Calculated properties

When V2O5 (Pmmn) is measured, a = 11.512, b = 4.371, c = 3.564 Å (alpha, orthorhombic layered, Pmnm setting, X-ray diffraction, on the paper's own axes). According to r²SCAN, shcherbinaite (V2O5) has a lattice constant a of 3.541 angstrom and a unit cell dimension b of 11.52 angstrom.